First-principles data

[revPBE] CsHoZnTe3 (Cmcm): V/N = 39.5 Å³/atom [observed: volume = 35.31 Å³/atom (153 K, diffraction)]
[LDA] rock-salt RbBr (Fm-3m): V/N = 37.1 Å³/atom [observed: volume = 40.65 Å³/atom (diffraction)]
[GGA-PBEsol] Ca2Ge (Pnma): V/N = 26.9 Å³/atom [observed: Ca2Ge (P63mc): volume = 31.39 Å³/atom (diffraction)]
[RPBE] TbB2 (P6/mmm, hexagonal): V/N = 12.6 Å³/atom [observed: volume = 12.20 Å³/atom (diffraction)]
[rVV10] Hg3Tl2Te4 (C2/c, monoclinic): V/N = 34.1 Å³/atom [observed: volume = 31.42 Å³/atom (293 K, diffraction)]
[PBE+D3] rock-salt CaS (Fm-3m): V/N = 22.4 Å³/atom [observed: volume = 23.03 Å³/atom (diffraction)]
[MS2] B3 BeS: V/N = 14.3 Å³/atom
[r²SCAN+D4] C14 Al2Zr (P6_3/mmc, hexagonal): V/N = 17.4 Å³/atom
[PET-OMATPES (a learned potential that was trained on r²SCAN), at its own relaxed structure and not DFT's] scacchite (MnCl2): V/N = 24.0 Å³/atom
[vdW-DF-cx] D024 ZrPd3 (P63/mmc): V/N = 15.7 Å³/atom [observed: volume = 15.74 Å³/atom (diffraction)]
[LDA] rock-salt TiN (Fm-3m, cubic): V/N = 9.1 Å³/atom [observed: volume = 9.49 Å³/atom (diffraction)]
[r²SCAN] Lu5In3 (P63/mcm): V/N = 26.7 Å³/atom